CoFe2Si (Fm-3m) was studied in MACE-MPA-0 (machine-learned potential), where its mean atomic volume equals 11.1 Å3/atom.
Mo15Ru (Pm-3m) was studied in SG4, where its mean atomic volume equals 15.2 Å3/atom.
Within DFT-r2SCAN, CdHg4Se3STe (C222_1) ((010) in-plane biaxial strain of +2%) is found to have a mean atomic volume of 30.0 Å3/atom.
Ca2TeF2 (P-3m1) (-0.5% biaxial strain in the (11-20) plane) was studied in r2SCAN+SOC, where its mean atomic volume equals 20.8 Å3/atom.
Within DFT-r2SCAN, CdHg3Te4 (Pmn2_1) ((001) in-plane biaxial strain of -1.5%) is found to have a mean atomic volume of 34.9 Å3/atom.
Within DFT (LDA), Cs3VTe4 (I-43m) is found to have a mean atomic volume of 41.9 Å3/atom.
Within DFT-r2SCAN, Hf2V3Mo2 (R-3m) is found to have a mean atomic volume of 16.1 Å3/atom.
W5S8 (C2/m) was studied in DFT-r2SCAN, where its mean atomic volume equals 17.3 Å3/atom.
Within EAM (force field), Co6PtPd (P4/mmm) (+2.4% uniaxial deformation along [110]) is found to have a mean atomic volume of 12.1 Å3/atom.
C18H18Br2N2O2 (P-1) (pressure: 1 GPa) was studied in r2SCAN+D3(BJ)-ATM, where its mean atomic volume equals 9.5 Å3/atom. Experimentally, C18H18Br2N2O2 (P-1) at ambient pressure has a volume of 10.70 Å³/atom (296 K, diffraction).
EuHCl (P4/nmm) (-1% uniaxial deformation along [110]) was studied in DFT-r2SCAN, where its mean atomic volume equals 18.5 Å3/atom.
Within Stillinger-Weber (force field), Cd2Zn2STe3 (R3m) is found to have a mean atomic volume of 28.4 Å3/atom.
delafossite PtCoO2 (-3% uniaxial deformation along [1-100]) was studied in DFT-PBEsol, where its mean atomic volume equals 10.0 Å3/atom.
KHSe (P2_1/m) was studied in DFT-r2SCAN (remark: doubtful: it relaxed to a cell whose proportions differ from the given one's by over 8%), where its mean atomic volume equals 25.7 Å3/atom.
rock-salt ZnS (Fm-3m) was studied in PET-OMAD-S (machine-learned potential), where its mean atomic volume equals 15.8 Å3/atom. When ZnS (P63mc) is measured, the volume is 19.81 Å³/atom (diffraction).
Sr3Ge2O7 (I4/mmm) (-1.5% uniaxial deformation along [110]) was studied in DFT-PBEsol, where its mean atomic volume equals 12.0 Å3/atom.